Computed values

We ran GGA-PBEsol on Hf$_{6}$Mo$_{3}$TlIn$_{2}$ [Cmmm, no. 65] and found that its electronic DOS in a window of about ±0.4 eV centered on the Fermi energy is 0.575 states/eV per atom, its Voigt–Reuss–Hill shear modulus is 56.17 GPa, its VRH Young's modulus is 147.8 GPa, its frequency of the highest optical mode at Γ in the computed cell is 208.8 cm⁻¹, its mixing energy relative to Hf$_{2}$MoIn and Hf$_{2}$MoTl in the P4/mmm structure is 1.027 meV atom⁻¹ and its isotropic Poisson ratio (VRH) is 0.316.

When Ba$_{5}$V$_{4}$O$_{15}$ [P$\bar{3}$m1, no. 164] is calculated with PET-MAD-S 1.6+D3(BJ) (machine-learned potential), the C$_{44}$ is 36.46 GPa, the isotropic Poisson ratio (VRH) is 0.351, the aggregate compressional wave velocity V$_{P}$ is 5.270 km s⁻¹, the isotropic aggregate V$_{S}$ is 2.526 km s⁻¹ and the Debye temperature from elastic constants is 360.0 K.

We ran PET-OMAD-S (machine-learned potential) on LiSnAs [R-3m] (remark: without LO-TO splitting) and found that its highest optical phonon frequency at Γ is 330 cm⁻¹.

When hcp Cd is calculated with LDA (remark: doubtful), the electronic DOS in a window of about ±0.2 eV centered on the Fermi energy is 0.205 states/eV per atom and the avg. Fermi velocity v$_{F}$ is 14.03 10⁵ m/s.

We ran TASK on Ag2SnS2Te [Imm2] and found that its electron effective mass m* is 0.15 mₑ.

We ran r2SCAN+D3(BJ) on Sb$_{4}$Se$_{3}$ [Pnma, no. 62] (at 1 gigapascals) and found that its lowest optical phonon frequency at Γ (imaginary shown as negative) is 17.66 cm⁻¹.

When MgPb2SnSe4 [C2/m] is calculated with GGA-PBEsol, the bulk modulus is 55 GPa.

When PbTa2O6 [C2/m] is calculated with SevenNet-l3i5 (machine-learned potential), the formation energy is -2.51 eV per atom.

We ran rVV10 on O [P4$_{2}$/mnm, no. 136] (at 3 gigapascals) (remark: doubtful: two programs disagree under rVV10) and found that its cell volume per atom is 13.4 A^3/atom.

When Ti3AlB [Pm-3m] is calculated with r²SCAN, the formation energy is -0.45 eV per atom.

We ran HSE on Cd$_{4}$SnS$_{5}$ [Imm2, no. 44] and found that its cell volume per atom is 27.0 A^3/atom.

We ran PET-OMAD-S (machine-learned potential) on Cs$_{2}$Ag$_{2}$Cd$_{2}$Te$_{3}$Se [C2, no. 5] and found that its Voigt–Reuss–Hill shear modulus is 10.61 GPa, its VRH Young's modulus is 27.61 GPa, its isotropic Poisson ratio (VRH) is 0.301, its aggregate compressional wave velocity V$_{P}$ is 2.449 km s⁻¹, its isotropic aggregate V$_{S}$ is 1.306 km s⁻¹ and its Debye temperature from elastic constants is 138.0 K.

We ran BEEF-vdW on Sc4Pt3 [R-3m] and found that its calculated energy band gap is 0.00 eV.

We ran r2SCAN+D3(BJ) on PtSnS$_{2}$Se$_{2}$ [Pm, no. 6] (at 6 gigapascals) and found that its lowest optical phonon frequency at Γ (imaginary shown as negative) is 100.7 cm⁻¹.

We ran HSE on Mg$_{2}$Zn$_{2}$S$_{3}$Te [Cmmm, no. 65] and found that its formation energy is -0.93 eV per atom.

When Rb2K2BeP2 [R-3m] is calculated with GGA-PBEsol, the cell volume per atom is 33.2 A^3/atom.

When ZrS [P4/nmm, no. 129] (under biaxial strain of -0.8% in the (110) plane) is calculated with HSE12s, the electronic DOS in a window of about ±0.2 eV centered on the Fermi energy is 0.550 states/eV per atom.

When SrZnO$_{2}$ [P3$_{1}$21, no. 152] is calculated with GGA-PBEsol, the directionally averaged hole effective mass (harmonic mean) is 2.769 mₑ, the Voigt–Reuss–Hill shear modulus is 30.51 GPa, the VRH Young's modulus is 83.14 GPa, the C$_{11}$ is 148.5 GPa, the C$_{12}$ is 94.52 GPa and the C$_{13}$ is 73.89 GPa.

We ran r²SCAN on MnCo$_{7}$ [P4/mmm, no. 123] and found that its electronic DOS in a window of about ±0.4 eV centered on the Fermi energy is 0.842 states/eV per atom, its spin polarisation in the vicinity of the Fermi level is -61.87 % and its max. atomic spin moment m$_{s}$ is 3.637 μB.

When MgHg$_{2}$Zn$_{3}$Te$_{6}$ [P3m1, no. 156] is calculated with MACE-MPA-0+D3(BJ) (machine-learned potential), the cell volume per atom is 31.6 A^3/atom.

When LuAl$_{2}$Si$_{2}$ [P$\bar{3}$m1, no. 164] ((0001)-plane biaxial strain: +1.6%, cell clamped out of plane) is calculated with PET-OMat-S (machine-learned potential), the lowest optical phonon frequency at Γ (imaginary shown as negative) is 137.2 cm⁻¹.

When Ca$_{2}$Pb$_{3}$O$_{8}$ [C2/m, no. 12] (at 10 gigapascals) is calculated with r²SCAN (remark: without LO-TO splitting), the highest optical phonon frequency at Γ is 604 cm⁻¹.

We ran GFN1-xTB (tight binding) on diamond cubic Sn (ε_[110] = -1%, uniaxial) and found that its strain energy is 0.580 meV atom⁻¹ and its uniaxial stress (tension positive) is -0.558 GPa.

Experimentally, ZnS (P63mc) has a volume of 19.81 Å³/atom (diffraction). When 2H-ZnS is calculated with PET-OMAD-S (machine-learned potential), the cell volume per atom is 19.2 A^3/atom.